Calculated properties

crystal & symmetry & case & theory & remark & me* [m_e] & observed \\
\hline
S1 Sc2 Se2 & Immm, #71 & - & r2SCAN & - & 0.46 & - \\
Ba1 Br2 Hg1 O2 Pb1 & Cm, #8 & - & HSE06 & - & 0.71 & - \\
A-type Y2O3 & P-3m1, #164 & [1-100] axis strained by -3.6%, remaining dimensions unchanged & HSE06 & - & 0.76 & - \\
anosovite-type Ta3N5 & - & +2.25% shear, axes [001] and [010] & LDA & - & 0.38 & - \\
Ga1 In1 P2 & P3m1, #156 & (0001) plane strained biaxially by -1.5% & PBEsol & - & 0.09 & Ga1 In1 P2 (alloy, F-43m): electron mass 0.092 m_e (film, optically detected cyclotron resonance) \\
chalcopyrite CuAlTe2 & - & (001) plane strained biaxially by -3% & PBEsol & doubtful & 0.11 & - \\
Cd1 Cu2 Ge1 S3 Se1 & Cm, #8 & - & SCAN & - & 0.10 & - \\
Cu2 F12 Mg1 & P-4m2, #115 & - & optB88-vdW & doubtful: the gap is so narrow that the bands may be inverted & 0.90 & - \\
Ga3 In2 P5 & Cm, #8 & - & r2SCAN & - & 0.11 & - \\
ferroelectric LiTaO3 & R3c, #161 & - & LDA & - & 0.93 & - \\
C26H12S8 & P-1, #2 & - & rVV10 & doubtful & 3.06 & - \\
Ge1 Mg3 P6 Si2 & C2, #5 & - & r2SCAN & doubtful & 0.24 & - \\
C1 Hf2 N4 & P-3m1, #164 & - & SCAN+rVV10 & - & 0.94 & - \\
Al1 Mg2 O6 Ta1 & R3, #146 & - & r2SCAN & doubtful & 2.61 & - \\
Ga1 Se2 Te2 Tl1 Zn1 & C2, #5 & constrained to the ZnInGaSe2Te2 lattice & HSE06 & - & 0.19 & - \\
InSnCrCl6 & P3 & +4.5% shear strain between [1-100] and [11-20] & rVV10 & doubtful & 1.76 & - \\
Pb1 S2 Sn1 & Amm2, #38 & (001) plane strained biaxially by +0.5% & LDA & - & 0.20 & - \\
ZrTiSnS6 & R-3 & R-3 order with 100% unlike pairs & r2SCAN+D3(BJ) & - & 0.76 & - \\
Be1 Cd1 O4 Si1 & I-4, #82 & constrained to the BeCdGeO4 lattice & HSE06 & - & 0.43 & - \\
BaMgAg2As2O8 & P-3 & on the lattice of BaMgAg2V2O8 & LAK & - & 0.36 & - \\
Cl6 Cs1 Hg1 Tl1 & P312, #149 & - & TASK & - & 2.14 & - \\
As1 Li1 Na2 Se4 & I-4, #82 & - & TASK & - & 0.76 & - \\
Cd1 F6 Zr1 & Cmme, #67 & - & HLE16 & doubtful & 1.66 & - \\
Cs2N3I & P4/mbm & - & HSEsol & doubtful & 0.67 & - \\